Computed values

NbW2MoTe8 (Pmm2), I_Te (next to 1 Nb and 2 W), 1 of 16 replaced
functional: r2SCAN+rVV10
cell length a: 3.583 Å
lattice constant b: 14.16 Å
unit-cell edge length c: 6.196 Å
⟨d⟩ from the doped site to its 3 NNs: 2.791 Å
lattice volume change on a per-atom basis: 0.243 %

delta-tungsten mononitride (P-6m2), La_W, dopant: La, 12.5%
functional: r2SCAN
cell length a: 2.929 Å
unit-cell edge length c: 2.974 Å
⟨d⟩ from the doped site to its 6 NNs: 2.442 Å
lattice volume change on a per-atom basis: 8.457 %

HfZrO (P3m1)
functional: r2SCAN
cell length a: 3.235 Å
unit-cell edge length c: 5.192 Å
density ρ: 10.08 g/cm3
mean nearest-neighbour distance: 2.310 Å
mean separation ⟨d⟩ between hafnium and its 3 closest neighbors: 2.297 Å

Au2BrI (Cmme), Co substituting for Au (6-fold site), 1 in 16
functional: r2SCAN+D3(BJ)
cell length a: 5.931 Å
lattice constant b: 6.013 Å
unit-cell edge length c: 13.34 Å
⟨d⟩ from the doped site to its 6 NNs: 2.734 Å
lattice volume change on a per-atom basis: -0.770 %

Sn3GeO5 (P21)
functional: HSE06
cell length a: 5.426 Å
lattice constant b: 10.12 Å
unit-cell edge length c: 5.521 Å

Hf6CoP2 (P31m)
functional: r2SCAN
cell length a: 7.300 Å
unit-cell edge length c: 3.476 Å

VTe2 (R3m)
functional: r2SCAN+D3(BJ)
cell length a: 3.615 Å
unit-cell edge length c: 20.49 Å
density ρ: 6.579 g/cm3
mean nearest-neighbour distance: 2.706 Å
mean interlayer d-spacing: 6.829 Å

Ba2BiSbO6 (C2/m), Ge substituting for Bi, 1 in 4
functional: r2SCAN
cell length a: 10.42 Å
lattice constant b: 6.101 Å
unit-cell edge length c: 6.077 Å
⟨d⟩ from the doped site to its 6 NNs: 2.136 Å
lattice volume change on a per-atom basis: -0.040 %

SnGeSb4Te8 (Pm)
functional: r2SCAN+rVV10
cell length a: 7.419 Å
lattice constant b: 4.287 Å
unit-cell edge length c: 14.30 Å

Tl3Ga3Se4Te2 (Cm)
functional: r2SCAN+D3(BJ)
cell length a: 16.94 Å
lattice constant b: 4.042 Å
unit-cell edge length c: 12.53 Å
density ρ: 6.478 g/cm3
mean nearest-neighbour distance: 2.555 Å
angle between the a and c axes of the conventional cell: 123.6 deg

Cd4Hg3SeTe6 (P1), As_Te (site 3 of 6), 1 of 12 replaced
functional: r2SCAN
cell length a: 4.560 Å
lattice constant b: 10.24 Å
unit-cell edge length c: 11.20 Å
⟨d⟩ from the doped site to its 4 NNs: 2.586 Å
lattice volume change on a per-atom basis: -1.809 %

Si6C (R3m)
functional: r2SCAN
cell length a: 3.641 Å
unit-cell edge length c: 63.28 Å

In4AlP2Sb3 (Cm)
functional: HSE06
cell length a: 22.83 Å
lattice constant b: 4.365 Å
unit-cell edge length c: 6.193 Å
density ρ: 5.104 g/cm3
mean nearest-neighbour distance: 2.594 Å
angle between the a and c axes of the conventional cell: 105.7 deg

Fe7Co (Pmmm)
functional: r2SCAN
cell length a: 2.840 Å
lattice constant b: 4.040 Å
unit-cell edge length c: 8.091 Å

ZrTeSe4 (P2/m), Hf_Zr, 1 of 4 replaced
functional: r2SCAN+D3(BJ)
cell length a: 6.137 Å
lattice constant b: 3.849 Å
unit-cell edge length c: 6.804 Å
⟨d⟩ from the doped site to its 6 NNs: 2.679 Å
lattice volume change on a per-atom basis: -0.187 %

Ba4Mg5La (P4/mmm)
functional: r2SCAN
cell length a: 4.280 Å
unit-cell edge length c: 21.64 Å
density ρ: 3.392 g/cm3
mean nearest-neighbour distance: 3.679 Å
shortest nearest-neighbor distance: 3.455 Å

Pd6SnTe2 (P31m), Se_Te, 1 of 12 replaced
functional: PBEsol
cell length a: 7.411 Å
unit-cell edge length c: 3.240 Å
⟨d⟩ from the doped site to its 11 NNs: 2.828 Å
lattice volume change on a per-atom basis: -0.663 %

scheelite lanthanum niobate, As_Nb, 1 of 10 replaced
functional: r2SCAN
cell length a: 5.388 Å
unit-cell edge length c: 11.65 Å
⟨d⟩ from the doped site to its 4 NNs: 1.706 Å
lattice volume change on a per-atom basis: -0.448 %

FeRhNi2 (P4/mmm), Cu_Fe, dopant: Cu, 25%
functional: PBEsol
cell length a: 3.566 Å
unit-cell edge length c: 3.620 Å
⟨d⟩ from the doped site to its 12 NNs: 2.545 Å
lattice volume change on a per-atom basis: -0.414 %

Ti2Pd3 (C2/m), Ag_Ti, 1 of 12 replaced
functional: PBEsol
cell length a: 4.646 Å
lattice constant b: 14.18 Å
unit-cell edge length c: 4.579 Å
⟨d⟩ from the doped site to its 12 NNs: 2.849 Å
lattice volume change on a per-atom basis: 0.084 %

Rb2LiAs (Cmcm)
functional: PBEsol
cell length a: 10.49 Å
lattice constant b: 8.194 Å
unit-cell edge length c: 6.138 Å
density ρ: 3.183 g/cm3
mean nearest-neighbour distance: 3.009 Å
shortest nearest-neighbor distance: 2.496 Å

B1 niobium carbide
functional: PBEsol
cell length a: 4.450 Å
measured: a = 4.47 Å (fcc, 298 K)

Co2PdNi (I-4m2)
functional: r2SCAN
cell length a: 3.706 Å
unit-cell edge length c: 6.936 Å

CsCl-type CoSi (Pm-3m), Ti substituting for Co, 12.5% Ti
functional: r2SCAN
remark: doubtful
cell length a: 2.801 Å
⟨d⟩ from the doped site to its 8 NNs: 2.465 Å
lattice volume change on a per-atom basis: 4.211 %

zinc silicate (I-42d)
functional: HSE06
cell length a: 7.030 Å
unit-cell edge length c: 6.471 Å
measured: a = 7.007, c = 6.464 Å (diffraction structure refinement)

MnPt8 (I4/mmm)
functional: r2SCAN
cell length a: 8.331 Å
unit-cell edge length c: 3.925 Å

BiInMn2O6 (R3), Fe_Mn (site 1 of 2), 1 of 8 replaced
functional: r2SCAN
cell length a: 5.411 Å
unit-cell edge length c: 13.93 Å
⟨d⟩ from the doped site to its 6 NNs: 2.028 Å
lattice volume change on a per-atom basis: 0.207 %

BaLa2SnO6 (P21/c), Pb_Sn, 1 of 4 replaced
functional: HSE06
cell length a: 5.862 Å
lattice constant b: 6.345 Å
unit-cell edge length c: 10.56 Å
⟨d⟩ from the doped site to its 6 NNs: 2.178 Å
lattice volume change on a per-atom basis: 1.155 %

Bi4SeS2 (C2/m)
functional: rev-vdW-DF2
cell length a: 7.306 Å
lattice constant b: 4.245 Å
unit-cell edge length c: 13.37 Å
density ρ: 7.981 g/cm3
mean nearest-neighbour distance: 2.906 Å
mean separation ⟨d⟩ between selenium and its 3 closest neighbors: 3.082 Å

In2Al3Sb5 (I-4m2)
functional: HSE06
cell length a: 4.466 Å
unit-cell edge length c: 31.57 Å
density ρ: 4.848 g/cm3
mean nearest-neighbour distance: 2.710 Å
shortest nearest-neighbor distance: 2.684 Å

Hg7ZnTe8 (Pm)
functional: r2SCAN
cell length a: 7.990 Å
lattice constant b: 4.600 Å
unit-cell edge length c: 15.29 Å

Hg3ZnSeTe3 (Pmm2)
functional: PBEsol
cell length a: 4.458 Å
lattice constant b: 8.919 Å
unit-cell edge length c: 6.322 Å
density ρ: 7.458 g/cm3
mean nearest-neighbour distance: 2.653 Å
mean separation ⟨d⟩ between mercury and its 4 closest neighbors: 2.766 Å